Simulation summary

In experiments on InSb (F-43m), the shear modulus is 24.2 GPa (zincblende, isotropic polycrystal average), the Young's modulus is 61.9 GPa (zincblende, isotropic polycrystal average), the C11 is 64.7 GPa (cubic), the C12 is 35.31 GPa (zinc blende, 300 K), the C44 is 30.2 GPa (single crystal, 300 K) and the Poisson's ratio is 0.27 (sphalerite). At the r2SCAN meta-GGA level, zinc-blende InSb (F-43m) shows a Voigt–Reuss–Hill shear modulus of 22.57 GPa, a Young's modulus (Voigt–Reuss–Hill average) of 57.73 GPa, a single-crystal elastic constant C11 of 63.63 GPa, a single-crystal elastic constant C12 of 33.47 GPa, a single-crystal elastic constant C44 of 29.58 GPa and a Voigt-Reuss-Hill Poisson ratio ν_VRH of 0.279.
According to DFT (PBEsol), WSnO5 (#31) (-2.4% uniaxial deformation along [001]) has a volume per atom of 13.9 A^3/atom.
At the MEAM (force field) level, AlMg (#166) (-2% uniaxial deformation along [1-100]) shows an E_strained − E_unstrained of 1.425 meV atom⁻¹ and a σ_uniaxial (tensile > 0) of -1.158 GPa.
In the lab, LiGaO2 (Pna21) shows a band gap of 5.2 eV. According to DFT (PBEsol), β-lithium metagallate has a calculated minimum direct band gap of 3.265 eV.